When Al4Ni2CoIr (Pmmm) is calculated with PET-OMat-S (machine-learned potential), the frequency of the lowest Γ-point optical mode (negative values denote imaginary frequencies) is 127.2 cm^-1.
As measured, MgSiN2 (Pna21) at ambient pressure has a band gap of 5.6 eV (X-ray emission and absorption). We ran GW (G0W0 from PBE) on MgSiN2 (magnesium silicon nitride) (P3m1) (at 3 gigapascals) and found that its calculated electronic band gap is 2.9 eV.
When AlSbP2Br2 (P2/m) is calculated with PET-MAD-S 1.6 (machine-learned potential), the mean atomic volume is 24 A^3/atom.
When AlInN2 (P-6m2) is calculated with PBEsol, the hole effective mass (harmonic mean over directions) is 0.588 mₑ.
As measured, CuInO2 (R-3m) has a volume of 13.60 Å³/atom (diffraction). We ran AM05 on CuInO2 (copper indium oxide) (P3m1) and found that its mean atomic volume is 14 A^3/atom.
We ran HSE06 on Nd2PtO4 (Cmmm) (on the lattice of Nd2NiO4) and found that its maximum atom-resolved spin moment is 2.817 μ_B.
We ran MACE-MPA-0 (machine-learned potential) on RuFe (Cm) (+1% biaxial strain in the (001) plane) and found that its mean atomic volume is 13 A^3/atom.
When Th2N2BrCl (P2_1/m) (+1.5% equibiaxial strain in (001)) is calculated with MACE-MPA-0 (machine-learned potential), the elastic strain energy is 3.706 meV atom⁻¹ and the average in-plane stress (tensile positive) is 1.835 GPa.
We ran PBE on Li4PH (I41/a) and found that its mean atomic volume is 14 A^3/atom.
We ran PBE+D3 on Bi4PO4Br (C2/m) and found that its E_form is -0.8 eV per atom.
We ran r2SCAN on AlIn3Sc3N7 (Cm) (+3% equibiaxial strain in (001)) and found that its average in-plane stress (tensile positive) is 11.92 GPa.
We ran LDA on Li6AsPO8 (P23) (remark: doubtful: it includes the strain energy of another functional's geometry) and found that its E_form is -2.3 eV per atom.
When SnHf2SiO8 (Imm2) is calculated with mBJ, the calculated electronic band gap is 4.3 eV.
We ran PET-OMat-S (machine-learned potential) on Al8BC5 (R-3m) (-1.6% uniaxial strain along [0001]) and found that its mean atomic volume is 12 A^3/atom.
We ran Stillinger-Weber (force field) on Cd4SSeTe2 (Pm) (at 4 gigapascals) and found that its mean atomic volume is 28 A^3/atom.
We ran optB88-vdW on NbZrN2 (I4_1/amd) (+2% equibiaxial strain in (001)) (remark: doubtful: it includes the strain energy of another functional's geometry) and found that its elastic strain energy is -10.63 meV atom⁻¹.
When GeZrO4 (P2_1/m) (-1% strain applied along the [010] axis) is calculated with HSE06@PBE, the calculated minimum vertical band gap is 5.747 eV.
We ran PET-MAD-S 1.6 (machine-learned potential) on TaNbN2 (P-6) and found that its second-order elastic constant C44 is 182.0 GPa, its Poisson's ratio (Voigt–Reuss–Hill average) is 0.240, its polycrystalline longitudinal elastic wave velocity v_l is 6.696 km s⁻¹, its isotropic aggregate V_S is 3.917 km s⁻¹ and its θ_D from elastic constants is 572.8 K.
We ran PBEsol on shandite Pb2Ni3S2 (under biaxial strain of +2% in the (0001) plane, other dimensions fixed) and found that its elastic strain energy is 5.883 meV atom⁻¹ and its average in-plane stress (tensile positive) is 2.897 GPa.
We ran r2SCAN+D3(BJ) on Hf2TiTe6 (P-3m1) and found that its E_form is -0.9 eV per atom.
We ran PBEsol on NbTaNa2O6 (Pm) and found that its mean atomic volume is 12 A^3/atom.
When TlSe-type thallium indium selenide is calculated with LDA (remark: doubtful: it includes the strain energy of another functional's geometry), the E_form is -0.4 eV per atom.
We ran PBEsol on In3Sc2YN6 (C2/m) and found that its shortest bond length from Y to its first coordination sphere is 2.323 Å and its largest Y–ligand distance in the first coordination shell is 2.387 Å.
We ran PBEsol on Al2GaInP4 (Cm) and found that its E_form is -0.4 eV per atom.